optB88-vdW run on HfZr2TiS8 [P1], Br_S (site 8 of 8), 1 in 16 (remark: doubtful: it includes the strain energy of another functional's geometry) finished: substitution energy E_sub = 0.1 eV
GGA-PBEsol run on Ta3Al2 [P4/mbm] finished: single-crystal elastic constant C33 = 279.7 GPa, single-crystal elastic constant C44 = 142.4 GPa, Poisson's ratio (Voigt–Reuss–Hill average) = 0.240, longitudinal wave speed c_L in a polycrystal = 5.326 km s⁻¹, polycrystalline shear wave velocity = 3.114 km s⁻¹, θ_D from the mean sound velocity = 403.4 K
PET-OMat-S (machine-learned potential) run on Pd3Al [I4/mcm] (remark: without LO-TO splitting) finished: highest Γ-point phonon frequency = 300 1/cm
GGA-PBEsol run on Sc2Cu2In(100) slab [P4/mbm], 14.3 Å film finished: density of states within about 0.2 eV of the Fermi energy = 0.878 states/eV per atom
GGA-PBEsol run on Sc4Pd2AuGa [R-3m] finished: cell volume per atom = 18 Å³ per atom
MACE-MPA-0 (machine-learned potential) run on LaPd5 [Cmmm] finished: cell volume per atom = 19 Å³ per atom; vs experiment: LaPd5 (P6/mmm): volume 17.97 Å³/atom (diffraction)
GGA-PBEsol run on BaBi2O4 [R-3m] finished: calculated band gap = 2.3 eV
MACE-MPA-0 (machine-learned potential) run on Cr2Al [P-3m1] finished: E_f = -0.1 eV/atom; vs experiment: Cr2Al (C11, I4/mmm): formation enthalpy -32.7 kJ/mol, or -0.113 eV/atom
LDA run on Mg2GeO4(110) slab [Pbam], 8.9 Å film finished: calculated direct band gap = 1.637 eV; vs experiment: Mg2GeO4 (spinel, Fd-3m): optical gap 5.1 eV (film, spectroscopic ellipsometry)
GGA-PBEsol run on Sr4In2Au6Sn7Ge [I-42m] finished: density of states within about 0.4 eV of the Fermi energy = 0.295 states/eV per atom
r²SCAN run on MnRu4FeGa2 [P4/mmm], Zn substituting for Ga (site 1 of 2), 1 in 8 finished: density of states within about 0.4 eV of the Fermi energy = 0.617 states/eV per atom, total magnetic moment per cell = 20.82 Bohr magnetons, largest local spin magnetic moment μ_spin = 3.058 Bohr magnetons
HSE06 run on SrAuSi [P-6m2], Pb_Si, 1 in 8 finished: density of states within about 0.4 eV of the Fermi energy = 0.439 states/eV per atom